DFT results

Q: What does GW (G0W0@PBE) give for TiSiO<sub>4</sub> (space group #65) (biaxially strained by -0.8% in the (010) plane)?
A: The calculated electronic band gap is 2.8 eV.

Q: What does WC give for 2H-SiC (space group #186) (initial structure: wurtzite)?
A: The calculated electronic band gap is 2.2 eV.
When SiC (P63mc) is measured, the band gap is 3.2 eV (2H).

Q: What does LDA give for HfZr<sub>2</sub>O<sub>6</sub> (space group #71)?
A: The calculated electronic band gap is 3.3 eV.

Q: What does PBE give for SiO<sub>2</sub> (space group #70) (-0.5% axial strain in the [100] direction)?
A: The calculated electronic band gap is 5.5 eV.
As measured, unstrained SiO2 (phase not stated) has a band gap of 9.0 eV (indirect).

Q: What does r2SCANh give for BaSrTi<sub>2</sub>O<sub>6</sub> (space group #107)?
A: The calculated electronic band gap is 3.1 eV.
In the lab, Ba0.5Sr0.5TiO3 (alloy, Pm-3m) shows an optical gap of 3.05 eV (film, spin-coated at 5500 rpm on Si(100), annealed 850 C, reflectance Tauc plot).

Q: What does HSE06@PBE give for a sheet of AsP?
A: The calculated electronic band gap is 1.2 eV.

Q: What does HSE06@PBE give for NaIF<sub>2</sub> (space group #166)?
A: The calculated electronic band gap is 3.9 eV.

Task: estimate the HSE06 result for a sheet of Ti<sub>2</sub>Cl<sub>3</sub>Br<sub>3</sub>.
Answer: calculated electronic band gap 2.6 eV

Task: estimate the HSE06@PBE result for Hf<sub>2</sub>ZrGeSi<sub>2</sub>N<sub>8</sub> (space group #5) (ε = +2% along [010], all other strain components zero).
Answer: calculated electronic band gap 3.0 eV

Q: What does PBE give for In<sub>3</sub>GaAl<sub>4</sub>O<sub>12</sub> (space group #146) (under 20 GPa pressure)?
A: The calculated electronic band gap is 3.2 eV.

Task: estimate the PBEsol result for Li3N (space group P6/mmm) (+1% biaxial strain in the (0001) plane).
Answer: calculated electronic band gap 1.1 eV
Experimentally, unstrained Li3N (P6/mmm) has a band gap of 2.2 eV (300 K).

Q: What does HSE06@PBE give for hexagonal ZnTe (space group #186)?
A: The calculated electronic band gap is 2.2 eV.
In the lab, ZnTe (P63mc) shows a band gap of 2.3 eV (nanostructure, micro-photoluminescence of single nanowires at room temperature).